Simulation summary

1. rhombohedral FeF3 in R-3c, under +1.5% of biaxial strain in the (0001) plane: PBE lattice constant a 5.500 Å, lattice constant c 13.42 Å [measured: unstrained FeF3 (R-3c): a = 5.194, c = 13.335 Å (diffraction)]
2. orthorhombic ordered Sn0.25Ge0.75 in Fmm2: r2SCAN lattice constant a 4.168 Å, lattice constant b 9.999 Å, lattice constant c 10.46 Å
3. wurtzite Si0.5Ge0.5, substitutional As impurity at the Ge site, 25% As: r2SCAN lattice constant a 3.969 Å, lattice constant c 6.295 Å, mean distance from the doped site to its 4 nearest neighbours 2.405 Å, change in volume per atom 0.866 %
4. AgZn2 in P63/mmc, Ga substituting for Zn (6-fold site), 12.5% Ga: r2SCAN (remark: doubtful: the k-mesh, or the interpolation on it, may be too coarse) lattice constant a 5.061 Å, lattice constant c 8.255 Å, mean distance from the doped site to its 6 nearest neighbours 2.574 Å